First-principles data

compound, space group, system, measured, theory, mean atomic volume [Å^3/atom]
hcp Co, P63/mmc, spins parallel, Co (P63/mmc): volume 11.07 Å³/atom (diffraction), AM05, 10.3